DFT results

| Crystal | Symmetry | System | experiment | Functional | Remark | Result |
|---|---|---|---|---|---|---|
| Ga3In3S2Se4 | Cm, monoclinic | 2D sheet, 2 layers | - | PBE+D3(BJ) | - | energy of cleavage 0.31 J/m2 |
| In2Zn2CdO6 | R3m, rhombohedral | Mg-for-Zn substitution (Mg_Zn) (site 1 of 2), 1 in 8 | - | vdW-DF-cx | doubtful: it includes the strain energy of another functional's geometry | ΔE_sub -2.57 eV |
| LaTh3Zn2 | Fmm2 | - | - | AM05 | - | N(E) within ~0.4 eV of EF 1.222 states/eV per atom |
| Al5Ni2CoRh2(100) surface | C2/m, monoclinic | 11.7 Å film | - | PET-OMat-S (machine-learned potential) | - | surface energy σ 1.76 J/m2 |
| ordered CdSe0.2Te0.8(010) surface | R3m, rhombohedral | 9.3 Å film | - | PBEsol | doubtful: it includes the strain energy of another functional's geometry | surface energy σ 0.26 J/m2 |
| NaCl-type SrS(110) surface | - | 16.9 Å film | - | PBE | - | CBM depth below vacuum 1.99 eV |
| diamond cubic Si | Fd-3m | - | volume 20.02 Å³/atom (diffraction) | PBE | - | atomic volume 20.4 Å3/atom |
| BiAgOTe(100) surface | P4/nmm, tetragonal | 6.1 Å film | - | PBE | doubtful | N(E) within ~0.2 eV of EF 0.102 states/eV per atom |
| HfNBr | Pmmn | neutral Hf vacancy, 24-atom cell | - | optB88-vdW | doubtful: the moment doesn't fit the electron count, so bands are partly filled on this k-mesh | total magnetization of the cell 3.639 Bohr magnetons; largest atomic spin magnetic moment 0.477 Bohr magnetons |
| 3R-MoS2 | R3m | sheet, 1 layer | MoS2 (P63/mmc): electron affinity 4 eV | HSE06@PBE | doubtful: the step to a band edge, which was taken from another method's bands, may not hold here | CBM depth below vacuum 3.67 eV |
| AgHf2N3 | R-3m | (11-20) surface, 6.5 Å film | - | PBEsol | - | CBM depth below vacuum 2.73 eV |
| AlGaInP3 | Cm, monoclinic | - | - | PBE | - | mh* (harmonic average over directions) 0.238 m_0 |